GGA-PBE run on InGa3P2Sb2 [Pm] finished: lattice parameter a = 6.872 Å, b-axis lattice constant = 4.183 Å, cell parameter along the c axis = 7.380 Å, D_calc = 4.927 g/cm³, average nearest-neighbour interatomic distance = 2.507 Å, lattice angle β of the conventional cell = 90.31 deg
GGA-PBEsol run on B2 ruthenium monosilicide finished: lattice parameter a = 2.909 Å, D_calc = 8.711 g/cm³, average nearest-neighbour interatomic distance = 2.519 Å; vs lab value: a = 2.909 Å (CsCl type), density 8.5 g/cm³ (β, B2)
PBE+D3(BJ) run on MoSSe [Cm], -2.4% (100) biaxial strain finished: lattice parameter a = 25.66 Å, b-axis lattice constant = 3.135 Å, cell parameter along the c axis = 5.425 Å, D_calc = 6.436 g/cm³, average nearest-neighbour interatomic distance = 2.427 Å, shortest center-to-vertex distance in the Mo coordination polyhedron = 2.379 Å
GGA-PBEsol run on K2SbNbO6 [Pmm2] finished: lattice parameter a = 3.979 Å, b-axis lattice constant = 7.929 Å, cell parameter along the c axis = 4.005 Å, D_calc = 5.111 g/cm³, average nearest-neighbour interatomic distance = 2.126 Å, shortest center-to-vertex distance in the Nb coordination polyhedron = 1.885 Å
r²SCAN run on delafossite-type copper tantalum nitride finished: lattice parameter a = 3.143 Å, cell parameter along the c axis = 17.43 Å, D_calc = 9.105 g/cm³, average nearest-neighbour interatomic distance = 1.912 Å, shortest center-to-vertex distance in the Ta coordination polyhedron = 2.099 Å, d_max from Ta to its first coordination shell = 2.099 Å; vs lab value: a = 3.136, c = 17.438 Å (293 K, diffraction)
r²SCAN run on CdHg2ZnTe4 [Pmm2], uniaxial [001] strain of +1.2% finished: lattice parameter a = 4.536 Å, b-axis lattice constant = 9.098 Å, cell parameter along the c axis = 6.525 Å, D_calc = 6.717 g/cm³, average nearest-neighbour interatomic distance = 2.749 Å, shortest center-to-vertex distance in the Hg coordination polyhedron = 2.840 Å
GGA-PBEsol run on Ag2GaAlS4 [I-4], +2.4% (001) biaxial strain finished: lattice parameter a = 5.776 Å, cell parameter along the c axis = 10.09 Å, D_calc = 4.347 g/cm³, average nearest-neighbour interatomic distance = 2.338 Å, shortest center-to-vertex distance in the Ag coordination polyhedron = 2.528 Å, d_max from Ag to its first coordination shell = 2.532 Å
PBE+U run on Nd3Fe5HfO14 [P321] finished: lattice parameter a = 8.245 Å, cell parameter along the c axis = 5.281 Å